Calculated properties

Calculations on rhombohedral PbIn<sub>2</sub>ZrO<sub>6</sub> (space group R32) (at 3 GPa) with HSE06@PBE yield a theoretical band gap of 3.30 eV.
With DFT (PBE), we obtain for orthorhombic Zr<sub>2</sub>NbVSi<sub>4</sub> (space group Pmmm) a theoretical band gap of 0.00 eV.
With DFT (PBE), we obtain for rhombohedral MgPbSSe (space group R3m) a theoretical band gap of 0.84 eV.
With HSEsol, we obtain for monoclinic YScTa<sub>2</sub>O<sub>8</sub> (space group P2) (+1.6% (001) biaxial strain) a theoretical band gap of 5.70 eV.
With DFT (PBE), we obtain for Pb5STe4 (space group I4/mmm) (+2% biaxial strain in the (001) plane) a theoretical band gap of 0.47 eV.
Calculations on cubic CeLaFe<sub>4</sub> (space group F-43m) with DFT (PBEsol) (remark: doubtful) yield a theoretical band gap of 0.00 eV.
With PBE+D3(BJ), we obtain for rhombohedral InSbSe<sub>2</sub>Te (space group R3m) (remark: doubtful: the gap is so narrow that the bands may be crossed or inverted) a theoretical band gap of 0.13 eV.
With DFT (PBE), we obtain for monoclinic Ga<sub>2</sub>AlP<sub>3</sub> (space group Cc) a theoretical band gap of 1.62 eV.
With HSE06@PBE, we obtain for a sheet of CdI<sub>2</sub> (cadmium diiodide) (+1% in-plane biaxial strain) a theoretical band gap of 3.42 eV.
Calculations on tetragonal HfTiN<sub>2</sub> (space group P4/mmm) (at 4 GPa) with DFT (PBEsol) yield a theoretical band gap of 0.00 eV.
Calculations on a sheet of MoSeTe (-0.75% in-plane uniaxial strain perpendicular to the shortest lattice vector) with HSE06@PBE yield a theoretical band gap of 1.76 eV.
Calculations on trigonal MgCdHgSe<sub>3</sub> (space group P3m1) (+1.6% (11-20) biaxial strain) with DFT-LDA yield a theoretical band gap of 0.00 eV.
Calculations on orthorhombic TiVO<sub>4</sub> (space group Pmn2<sub>1</sub>) (+4.5% [001]/[100] shear strain) with DFT-LDA yield a theoretical band gap of 0.00 eV.
Calculations on orthorhombic HfGeO<sub>4</sub> (hafnium germanate) (space group P2<sub>1</sub>2<sub>1</sub>2) with hybrid DFT (HSE06) yield a theoretical band gap of 4.90 eV.
Calculations on a sheet of PbSe (lead monoselenide) with DFT (r2SCAN) yield a theoretical band gap of 1.67 eV.
With HSE06@PBE, we obtain for a sheet of In<sub>4</sub>Te<sub>2</sub>SeS a theoretical band gap of 1.57 eV.
Calculations on cubic PbZrO3 (space group Pm-3m) with HSEsol yield a theoretical band gap of 3.38 eV.
With GW (G0W0 from PBE), we obtain for rhombohedral CaSnF<sub>6</sub> (space group R-3) a theoretical band gap of 9.59 eV.
With DFT (PBE), we obtain for kagome LuMn<sub>6</sub>Sn<sub>6</sub> (magnetic moments reversed on every other (10-11) plane) a theoretical band gap of 0.00 eV.
Calculations on trigonal MgZn<sub>3</sub>O<sub>4</sub> (space group P3m1) (ε = -3% along [0001], all other strain components zero) with PBE0@PBE yield a theoretical band gap of 3.85 eV. In experiments on Mg0.25Zn0.75O (alloy, wurtzite, P63mc), the band gap is 3.8 eV (film, 300 K, optical absorption).
With PBEsol+SOC, we obtain for hexagonal close-packed palladium a theoretical band gap of 0.00 eV. In experiments on Pd (phase not stated), the band gap is 0 eV (a metal, no gap).
Calculations on monoclinic Cd<sub>4</sub>S<sub>3</sub>Se (space group Pm) with DFT (PBEsol) yield a theoretical band gap of 0.89 eV.
Calculations on orthorhombic WO<sub>3</sub> (tungstic oxide) (space group Cmcm) (+4.5% [001]/[100] shear strain) with GW (G0W0 from PBE) yield a theoretical band gap of 2.30 eV. Experiment gives unstrained WO3 (P21/c) a band gap of 2.8 eV (approximate).
Calculations on BaSrO2 (space group P4/mmm) with HSE06@PBE yield a theoretical band gap of 3.70 eV.
With GW (G0W0 from PBE), we obtain for tetragonal HfSiO<sub>4</sub> (hafnium(IV) silicate) (space group I-4m2) a theoretical band gap of 6.09 eV. When HfSiO4 (amorphous) is measured, the band gap is 6.0 eV.
Calculations on tetragonal Au<sub>9</sub>InSnSb (space group P4mm) with DFT (PBEsol) yield a theoretical band gap of 0.00 eV.
With DFT-LDA, we obtain for trigonal K<sub>4</sub>SbTaO<sub>6</sub> (space group P3) (under uniaxial strain of -4.5% in the [0001] direction) a theoretical band gap of 3.03 eV.
With DFT (PBEsol), we obtain for MgZn5O6 (space group P3m1) (-1.5% uniaxial strain along [1-100]) a theoretical band gap of 0.90 eV.
Calculations on tetragonal Sr<sub>2</sub>TiSnO<sub>6</sub> (space group I4/m) (under uniaxial strain of +1.5% in the [001] direction) with DFT-LDA yield a theoretical band gap of 2.98 eV.
With PBE0@PBE, we obtain for tetragonal LiAgIn<sub>2</sub>S<sub>4</sub> (space group I-4) (in the unit cell of LiAgIn<sub>2</sub>Se<sub>4</sub>) a theoretical band gap of 2.73 eV.
With PBE0@PBE, we obtain for a sheet of Hf<sub>3</sub>S<sub>4</sub>Se<sub>2</sub> (-1% in-plane uniaxial strain perpendicular to the shortest lattice vector) a theoretical band gap of 2.42 eV.
Calculations on trigonal BaMg<sub>2</sub>Bi<sub>2</sub> (space group P-3m1) (under uniaxial strain of +2.4% in the [0001] direction) with revPBE+D3(BJ) yield a theoretical band gap of 0.44 eV.